ScAg2Zn [Fm-3m] was studied in optB88-vdW, where its lowest zone-center optical phonon frequency (negative if imaginary) equals 96.28 cm⁻¹.
Within PBEsol, Al6Fe2HfOsTi2 [No. 8] is found to have a compression modulus of 165 GPa.
Within PBEsol, In4NP3 [No. 8] is found to have an average volume per atom of 22.6 Å³ per atom.
Within PBEsol, HfSi2TaW2 [No. 42] is found to have a near-Fermi-level density of states (DOS, window half-width ≈ 0.2 eV) of 0.721 states/eV per atom, a shear modulus (VRH average) of 118.3 GPa, a Young's modulus (Voigt–Reuss–Hill average) of 303.5 GPa, a directionally averaged bare plasma frequency of 4.165 eV, a direction-averaged resistivity scaling figure of merit (ρ0λ) of 11.56 10⁻¹⁶ Ω m² and a ν_VRH of 0.282.
Within LDA, CPbSn2 [No. 122] is found to have an enthalpy of formation of 0.69 eV per atom.
Within PET-OMAD-S (machine-learned potential), AgBC4N4 (silver tetracyanoborate) [No. 215] is found to have an average volume per atom of 18.4 Å³ per atom.
Within LDA, NaBiSeTe [R3m] is found to have an average volume per atom of 27.9 Å³ per atom.
Within HSE06+D3, Br2FLa [No. 194] (uniaxially strained by +0.75% along [11-20]) is found to have a cell parameter a of 4.205 Å, a mean distance to the closest neighbouring atom of 2.765 Å, a smallest first-neighbour distance of fluorine of 2.422 Å and a maximum distance from F to its first-shell neighbors of 2.440 Å.
Within LDA, NaSrZnBi [F-43m] (remark: doubtful: the gap is so narrow that the bands may be inverted) is found to have a directionally averaged hole effective mass (harmonic mean) of 0.236 m0.
Within PBEsol on HSE06 bands + SOC, B3 aluminum phosphide ((110)-plane biaxial strain: -0.5%) is found to have a spherically averaged electron mobility μn (300 K) of 558.8 cm²/(V s), a directionally averaged electron mobility in the plane of the applied strain at room temperature of 505.3 cm²/(V s), an electron mobility perpendicular to the strained plane at room temperature of 665.7 cm²/(V s), a hole mobility μh at room temperature (averaged over directions) of 121.8 cm²/(V s), a mean mobility of holes parallel to the strained plane at room temperature of 155.3 cm²/(V s) and a μh (300 K, perpendicular to the strained plane) of 54.70 cm²/(V s). As measured, unstrained AlP (F-43m) has an electron mobility of 80 cm²/(V s) (295 K, Hall mobility).
Within r2SCAN+rVV10, MnNb5 [No. 65] is found to have a near-Fermi-level density of states (DOS, window half-width ≈ 0.2 eV) of 0.923 states/eV per atom.
CaGaRhSr [No. 160] was studied in HSE06 (remark: doubtful: it includes the strain energy of another functional's geometry), where its enthalpy of formation equals -0.54 eV per atom.
Within r²SCAN, CoNi2 [No. 69] is found to have a near-Fermi-level density of states (DOS, window half-width ≈ 0.4 eV) of 0.910 states/eV per atom, a spin polarization near the Fermi level of -70.26 % and a largest atomic spin magnetic moment of 1.983 μ_B.
Within vdW-DF2, GaH12NSn3 [No. 160] is found to have an enthalpy of formation of 0.26 eV per atom.
Within r2SCAN0, Pb2Se6Sn3Zn [No. 12] (at the lattice parameters of Pb2CdSn3Se6) is found to have a calculated band-gap energy of 1.35 eV.
AuBa6Bi3Cu2 [No. 71] was studied in HSE06, where its calculated Eg (direct) equals 0.795 eV and its directionally averaged hole effective mass (harmonic mean) equals 0.298 m0.
Within SevenNet-l3i5 (machine-learned potential), BiF4K [No. 123] is found to have an enthalpy of formation of -2.66 eV per atom.
HfPtZn4 [No. 191] was studied in OFR2, where its calculated band-gap energy equals 0.00 eV.
Within r²SCAN, AgGa2Mo [No. 123] is found to have a calculated band-gap energy of 0.00 eV.
Within mBJ, AgCdCuGeS2Te2 [No. 5] is found to have a me* of 0.15 m0.
InGa3P2Sb2 [Pm] (-1.5% uniaxial strain along [100]) was studied in HSEsol, where its strain-induced change in total energy equals 2.379 meV per atom and its uniaxial stress (tension positive) equals -2.028 GPa.
Within LAK, L12 CrNi3 [No. 221] (uniaxially strained by -1% along [001]) is found to have a near-Fermi-level density of states (DOS, window half-width ≈ 0.2 eV) of 0.981 states/eV per atom, a mean magnitude of the group velocity on the Fermi surface of 2.296 10⁵ m/s, a spin polarization near the Fermi level of 51.23 % and a largest atomic spin magnetic moment of 2.761 μ_B.
Within PBEsol+SOC, CoO6Sn2Zn [No. 146] is found to have a near-Fermi-level density of states (DOS, window half-width ≈ 0.2 eV) of 0.237 states/eV per atom, a largest atomic spin magnetic moment of 2.579 μ_B and a largest magnitude of the atomic orbital moment μL of 0.157 μ_B.
SrGeF6 (strontium hexafluorogermanate) [No. 225] was studied in PBEsol, where its lowest zone-center optical phonon frequency (negative if imaginary) equals -30.28 cm⁻¹.